Simulation summary

Crystal	Space group	Case	expt.	Theory	Remark	Calculated band gap Eg [eV]
FePd2Co	P2/m, no. 10	-	-	DFT-r2SCAN	-	0.00
Al4As3PO16	I-4, no. 82	+3% axial strain in the [001] direction	-	DFT-PBE	-	4.28
Hf2LaKO6	Amm2, no. 38	-	-	DFT (LDA)	-	3.38
AgCsCl2	Cmcm, no. 63	-	optical gap = 4.38 eV (powder, indirect, microcrystals grown with NaCl additive (Na/Ag = 0.5), Tauc plot)	DFT-HSE06	-	3.83
ordered InAs0.5Sb0.5	R3m, no. 160	+2% axial strain in the [1-100] direction	InAs0.5Sb0.5 (alloy, zinc blende, F-43m): band gap = 0.11 eV (film, 5 K, magneto-infrared transmission)	DFT-PBE	-	0.00
Gd2O2Te	I4/mmm, no. 139	with the lattice vectors of La2O2Te	-	PBE0	doubtful: the step to a band edge, which was taken from another method's bands, may not hold here	2.85
Al10Co3PtRh	Pm, no. 6	ε_biax = +2.25% in the (001) plane	-	DFT-PBEsol	-	0.00
β-Si3N4	P63/m, no. 176	-3% axial strain in the [1-100] direction	unstrained Si3N4 (amorphous): band gap = 5.0 eV (approximate value)	PBE0@PBE	-	6.24